DFT results

r²SCAN+D3(BJ) gives Zr2S4Br3Cl (space group P1) a density of 3.776 g/cc, an average nearest-neighbor distance of 2.409 angstrom, a unit-cell parameter a of 6.664 angstrom, a unit-cell edge length b of 6.839 angstrom, a cell length c of 7.135 angstrom and an average nearest-neighbor distance at the 8-coordinate Zr site of 2.666 angstrom.

r²SCAN+D3(BJ)-ATM predicts that Hf5Te (space group C2/m) has a density of states within about 0.2 eV of the Fermi energy of 0.738 states/eV per atom.

r²SCAN gives AgMgCl3 (space group R-3) an atomic volume of 22 Å³/atom.

HSE06+D3 gives CdPbBr2I2 (space group C2/m) (sheared by +3.38% between the [010] and [001] axes) a theoretical smallest valence-to-conduction band gap at the same k-point of 3.738 eV, an energy relative to the unstrained structure of 1.466 meV atom⁻¹ and a shear stress component of 0.373 GPa.

GGA-PBEsol predicts that GaScSr (space group P4/nmm) has a density of 4.046 g/cc, an average nearest-neighbor distance of 2.924 angstrom, a unit-cell parameter a of 4.798 angstrom, a cell length c of 7.213 angstrom and an average nearest-neighbor distance at the 4-coordinate Ga site of 2.789 angstrom.

GGA-PBEsol predicts that BaMgCu (space group P4/nmm) (on the lattice of BaMgAu) (remark: without LO-TO splitting) has a highest optical phonon frequency at Γ of 236 cm⁻¹.

GGA-PBEsol predicts that Al3GaP2Sb2 (space group P-4m2) (+2% uniaxial deformation along [001]) has an energy relative to the unstrained structure of 1.891 meV atom⁻¹ and a longitudinal stress in uniaxial tension (+) or compression (−) of 1.278 GPa.

r²SCAN predicts that CaCdCu4O6 (space group Pmm2) (+3% biaxial strain in the (100) plane) (remark: doubtful: two programs disagree under PBEsol) has a min. Cu–1NN distance of 1.879 angstrom.

GGA-PBEsol gives BaSrSi4 (space group C2221) an atomic volume of 24 Å³/atom.

PET-OMat-S (machine-learned potential) gives Ta3Mo5 (space group Amm2) a G_Hill of 80.80 GPa, a VRH Young's modulus of 216.9 GPa, a ν_VRH of 0.342, a polycrystalline P-wave velocity of 5.136 km/s, a transverse elastic wave velocity in the polycrystal of 2.514 km/s and a Debye temperature from elastic constants of 329.5 K.

rVV10 gives Mo2ReNbSe8 (space group Pmm2) (biaxial ε_∥ = +3%, (010) plane) an atomic volume of 22 Å³/atom.

r²SCAN gives NiRh2Ga3 (space group P4/mmm) a theoretical E_gap of 0.0 eV.

As measured, unstrained AlCuTe2 (chalcopyrite, I-42d) has a band gap of 2.06 eV (300 K). HSE predicts that chalcopyrite AlCuTe2 (biaxial ε_∥ = -3%, (100) plane) has a theoretical smallest valence-to-conduction band gap at the same k-point of 2.170 eV, an energy relative to the unstrained structure of 11.94 meV atom⁻¹ and a mean in-plane stress (negative in compression) of -2.371 GPa.

HSE gives SrPb2BaO4 (space group Cmmm) a theoretical E_gap of 1.0 eV.

r²SCAN predicts that Sn2Ca (space group P-3m1) has an atomic volume of 30 Å³/atom.

DFT-LDA gives PdPtRhY (space group Pmmm) a theoretical E_gap of 0.0 eV.

M08-SO gives Na3PO4 (space group I-42m) a theoretical E_gap of 8.1 eV.

r²SCAN predicts that CuPt3 (space group I4/mmm) has a density of 18.64 g/cc, an average nearest-neighbor distance of 2.734 angstrom, a unit-cell parameter a of 3.868 angstrom, a cell length c of 7.729 angstrom and an average nearest-neighbor distance at the 12-coordinate Pt site of 2.734 angstrom.

DFT-LDA predicts that ZrAgRbF6 (space group P312) (remark: doubtful: it relaxed to a cell whose proportions differ from the given one's by over 8%) has an atomic volume of 17 Å³/atom.

In the lab, LaSF (P4/nmm) shows a volume of 18.96 Å³/atom (diffraction). PET-OMAD-S (machine-learned potential) gives LaSF (space group P4/nmm) an atomic volume of 19 Å³/atom.

MACE-MPA-0 (machine-learned potential) predicts that Mg2SrSi2O7 (space group Imm2) has a minimum optical phonon frequency ω_min at the Γ point (imaginary modes negative) of -45.42 cm⁻¹.

WC gives WP2 (space group Cmc21) (-1% biaxial strain in the (100) plane) a density of states within about 0.2 eV of the Fermi energy of 0.186 states/eV per atom.

GGA-PBEsol gives Cu2LaSrAs2 (space group P-3m1) (in the unit cell of SrLaPt2As2) an electrical resistivity at 300 K of 63 μΩ-cm.

GGA-PBEsol gives Pt2SiGe3 (space group P3m1) a minimum optical phonon frequency ω_min at the Γ point (imaginary modes negative) of 13.38 cm⁻¹.